Simulation summary

At the r²SCAN level, Nb2TaV3 [R-3m] shows a density ρ of 8.979 g/cm3, a mean nearest-neighbour (NN) spacing of 2.702 Å, a unit-cell edge length a of 5.092 Å, a length of lattice vector c of 12.84 Å, an average distance d_avg from V to the 6 nearest atoms of 2.563 Å and an average distance d_avg from Ta to the 6 nearest atoms of 2.596 Å.

Measurements on Ba3SiSe5 (orthorhombic, Pnma) find a band gap of 2.58 eV. According to DD-RSH-CAM+SOC, Ba3SiSe5 [I4/mcm] has a computed direct gap Eg,dir of 2.884 eV.

According to PBEsol, Cu3SbTeS3 [R3m] has a N(E) within ~0.4 eV of EF of 0.458 states/eV per atom, a VRH shear modulus G of 16.66 GPa, an E_Hill of 46.18 GPa, a largest normal-mode wavenumber at the simulation cell's Brillouin-zone center of 291.8 cm⁻¹, an enthalpy of mixing ΔH_mix from the P-43m end members Cu3SbS4 and Cu3SbTe4 of 32.83 meV atom⁻¹ and a Poisson's ratio (Hill) of 0.386.

At the PET-OMAD-S (machine-learned potential) level, In5PAs4 [I-4] shows a VRH shear modulus G of 26.48 GPa, an E_Hill of 68.52 GPa, a c11 of 84.23 GPa, a c12 of 37.39 GPa, a c13 of 44.15 GPa and a c33 of 78.02 GPa.

At the MACE-MPA-0+D3(BJ) (machine-learned potential) level, SrCa3Cd2O6 [C2] shows a polycrystalline shear wave velocity of 3.429 km s⁻¹ and an elastic-constant Debye temperature TD of 470.4 K.

At the r²SCAN level, rubidium hydrosulfide (RbHS) [Cmcm] (+2% (001) biaxial strain) shows an ε(0) of 5.9.

At the PBEsol level, GaAl2N3 [I4/mmm] shows an average volume per atom of 8.7 Å^3/atom.

At the r²SCAN level, FrRb2Ag3As2 [R-3m] shows a density ρ of 5.758 g/cm3, a mean nearest-neighbour (NN) spacing of 2.983 Å, a unit-cell edge length a of 6.269 Å, a length of lattice vector c of 22.05 Å and an As-site bond length averaged over the 3 nearest neighbours of 2.549 Å.

At the r²SCAN level, Mg2Cd3S3Te2 [R3m] (+1.6% uniaxial strain along [11-20], other dimensions held) shows a frequency of the lowest Γ-point optical mode (negative values denote imaginary frequencies) of 25.99 cm⁻¹.

According to r2SCAN+D3(BJ), SnGe3C2 [P3m1] (-0.8% biaxial strain in the (0001) plane) has a N(E) within ~0.2 eV of EF of 0.123 states/eV per atom.

Experimentally, unstrained SnSb2Te4 (R-3m) has a volume of 31.94 Å³/atom (diffraction). According to rVV10, SnSb2Te4 [R-3m] (+1.2% (0001) biaxial strain) has an average volume per atom of 34.4 Å^3/atom.

At the PBEsol level, CdHgZn4S4Se2 [Cm] shows an average electron effective mass of 0.10 m_e.

According to r²SCAN, zinc metagermanate (ZnGeO3) [R-3] (constrained to the ZnHfO3 lattice) has a mean nearest-neighbour (NN) spacing of 1.993 Å and a Ge-site bond length averaged over the 6 nearest neighbours of 1.984 Å.

At the SevenNet-l3i5 (machine-learned potential) level, Zn2Ga3AlO8 [R-3m] (+1.5% (0001) biaxial strain) shows an E(ε) − E(0) of 5.115 meV atom⁻¹ and a mean in-plane stress (negative in compression) of 5.078 GPa.

According to r2SCAN+D3(BJ)-ATM, SrTlO6I [P312] has an average electron effective mass of 0.44 m_e.

In the lab, ScCuO2 (phase not stated) shows an optical gap of 3.3 eV. According to PBEsol, ScCuO2 [C2/m] (remark: doubtful: it relaxed to a cell whose proportions differ from the given one's by over 8%) has a computed bandgap energy of 2.19 eV.

At the r2SCAN+rVV10 level, ZrV4Hf [F-43m] shows an average volume per atom of 16.1 Å^3/atom.

According to HSE06, ScKSe2 [R3m] has a computed direct gap Eg,dir of 2.646 eV.

According to r2SCAN+rVV10+SOC, CaZnBr2 [R-3m] has an average volume per atom of 34.8 Å^3/atom.

At the PET-OMAD-S (machine-learned potential) level, MnCo [Pmma] (P = 8 GPa) (remark: without LO-TO splitting) shows a maximum zone-center phonon frequency (no LO-TO splitting) of 326 cm⁻¹.

At the LDA level, Ta3Sn [Cmcm] shows a N(E) within ~0.2 eV of EF of 0.870 states/eV per atom.

According to PBEsol, Zn2Si [R-3m] has an average volume per atom of 15.8 Å^3/atom.

At the r2SCAN+D3(BJ)-ATM level, K3RbCdAs2 [R3m] shows an average volume per atom of 38.7 Å^3/atom.

According to rVV10, N2H8AtCl [F-43m] has an average volume per atom of 12.0 Å^3/atom.

At the OFR2 level, Al3GaTe2SeS [Cm] shows a directional harmonic mean hole mass ⟨1/mh*⟩⁻¹ of 0.589 m_e.

According to PBEsol, ScZr3N4 [Cmmm] has a frequency of the lowest Γ-point optical mode (negative values denote imaginary frequencies) of 169.3 cm⁻¹, an electron-phonon interaction constant lambda of 0.556 and an electron mean free path at 300 K of 7.026 nm.

According to PET-OMat-S (machine-learned potential), LaAg5 [F-43m] has an E_f of -0.20 eV per atom.

At the r²SCAN level, Cd2SnSiAs4 [I-42m] shows a N(E) within ~0.2 eV of EF of 0.048 states/eV per atom.

Experiment gives HgS (F-43m) a volume of 25.05 Å³/atom (diffraction). At the PBEsol+D3 level, HgS [P42/mnm] shows an average volume per atom of 26.0 Å^3/atom.

According to Stillinger-Weber (force field), Cd3Hg3Se2Te4 [Cm] (+1.2% strain applied along the [010] axis) has an average volume per atom of 31.8 Å^3/atom.

According to HSE06, Zn2Pb2SeS3 [Pm] has a density ρ of 5.962 g/cm3, a mean nearest-neighbour (NN) spacing of 2.468 Å, a unit-cell edge length a of 6.360 Å, a b of 4.052 Å, a length of lattice vector c of 7.786 Å and a β (conventional cell) of 91.14 deg.

Measurements on unstrained ZnTe (zinc blende, F-43m) find a highest zone-centre phonon of 177 cm⁻¹ (single crystal, 300 K, off-resonance Raman). According to PBEsol, zinc telluride (ZnTe) [P6422] ((11-20) biaxial strain, ε∥ = +2.4%, ε⊥ = 0) (remark: without LO-TO splitting) has a maximum zone-center phonon frequency (no LO-TO splitting) of 181 cm⁻¹.